crystal	space group	case	functional	result	expt.
GaSiSe	No. 166	-	HSE06	calculated direct gap Eg^dir 1.57 eV	-
CuTe(111)	No. 225	-	r2SCAN+rVV10	surface formation energy 0.25 J m-2	-
CaCu2Si2	I4/mmm	(112) surface	r2SCAN	surface formation energy 1.22 J m-2	-
Lu3VO7	No. 12	-	r2SCAN	shear elastic modulus 49 GPa; Young's modulus E 130 GPa	-
RaHfSe3	No. 194	-	HSE06	calculated direct gap Eg^dir 0.37 eV; bandgap calculated with spin–orbit coupling (SOC) 0.27 eV	-
TlBi	No. 164	-	r2SCAN+rVV10	crystallographic density Dx 10.26 g cm⁻³; cohesive energy of the solid 2.38 eV/atom; density of states at the Fermi level 0.293 per eV per atom	-
Cs2CdSiO4	No. 29	-	r2SCAN+rVV10	shear elastic modulus 21 GPa; Young's modulus E 56 GPa	-
NaMg6GaS8	No. 225	-	r2SCANh	calculated energy band gap 2.73 eV	-
LiAl4O5(OH)3	No. 160	-	r2SCAN, harmonic	lowest optical phonon frequency ω_opt(Γ) in r2SCAN (< 0 if imaginary) 48 cm^-1; highest Γ-point phonon frequency without LO-TO splitting (r2SCAN) 2360 cm^-1; lowest cell-doubling phonon frequency (r2SCAN, negative if imaginary) 26 cm^-1; frequency of the most unstable phonon mode from r2SCAN (negative, or 0 if all modes are stable) 0 cm^-1; max. phonon freq. (r2SCAN) 2361 cm^-1; mean vibrational frequency from the r²SCAN functional 645 cm^-1	-
chalcopyrite BeGeP2	-	temperature: 300	Boltzmann equation in PBEsol	average lattice thermal conductivity at room temperature from the Boltzmann transport equation (PBEsol) 57.35 W/(m K); lowest directional κL at room temperature from the PBEsol phonon Boltzmann transport equation 56.97 W/(m K); lattice thermal conductivity anisotropy κ_max/κ_min at room temperature (PBEsol, BTE) 1.02; mean relative phonon linewidth at room temperature (BTE, PBEsol) 0.24 %; fraction of lattice thermal conductivity due to wave-like tunneling at room temperature from the Boltzmann transport equation with PBEsol 0.32 %	-
CoCu6Ga3	No. 123	-	r2SCAN	volume 12.1 Å³/atom	-
Y4NiRh2Pd	R-3m	(01-18) surface, no spin	PBEsol	surface formation energy 1.25 J m-2	-
chalcopyrite ZnGeAs2	No. 122	gap: own, wavelength: 589, thickness: 500	r2SCAN with independent particles and r2SCANh's gap, at long wavelengths	static refractive index in the independent-particle approximation 3.45; independent-particle birefringence Δn in the long-wavelength limit 0.037	refractive index 3.5 (experimental value quoted from a compilation)
W3B2C2(10-10)	No. 194	-	r2SCAN	surface formation energy 3.69 J m-2	-
Fe5Co5Al6Si4	P4/m	-	r2SCAN	E_form -0.41 eV/atom	-
Ga2Al3SeI9	R-3	-	r2SCAN	E_form -0.70 eV/atom	-